Compound  Space group  Method  Remark  Highest zone-center phonon frequency [cm⁻¹]  lab value
InB5O8(OH)2  C2  r²SCAN  without LO-TO splitting  2075  -
CaMg<sub>2</sub>GaN<sub>3</sub>  R3m, no. 160  r²SCAN  without LO-TO splitting  634  -
NaBaPtH<sub>5</sub>  Imm2, no. 44  r²SCAN  without LO-TO splitting  2065  -
PbBeGeO<sub>4</sub>  I-4, no. 82  HSE  without LO-TO splitting  852  -
SnS2  Fd-3m  r2SCAN+rVV10  without LO-TO splitting  325  SnS2 (P-3m1): highest zone-centre phonon 339 cm⁻¹ (single crystal, room-temperature far-infrared reflectivity)
LiAuS<sub>2</sub>  P4<sub>2</sub>/mmc, no. 131  r2SCAN+rVV10  without LO-TO splitting  478  -
orthorhombic sodium metatantalate  Pnma, no. 62  r²SCAN  without LO-TO splitting  948  -
LiCaAs  P6<sub>3</sub>/mmc, no. 194  r2SCAN+rVV10  without LO-TO splitting  441  -
sodium tellurate(VI)  P2/c, no. 13  r²SCAN  without LO-TO splitting  754  -
niobium oxide trifluoride  Cmcm, no. 63  r2SCAN+rVV10  without LO-TO splitting  949  -
Sc<sub>16</sub>O<sub>21</sub>  P-1, no. 2  r²SCAN  without LO-TO splitting  671  -
Rb2MgSiO4  I-4  r²SCAN  without LO-TO splitting  922  -
MoO2Cl2  Cc  r2SCAN+D4  without LO-TO splitting  978  -
KNa<sub>2</sub>Ag<sub>3</sub>P<sub>2</sub>  R-3m, no. 166  r²SCAN  without LO-TO splitting  327  -
potassium dititanate  C2/m, no. 12  r2SCAN+rVV10  without LO-TO splitting  910  -
CsLiPb<sub>2</sub>Te<sub>3</sub>  R3m, no. 160  r²SCAN  without LO-TO splitting  320  -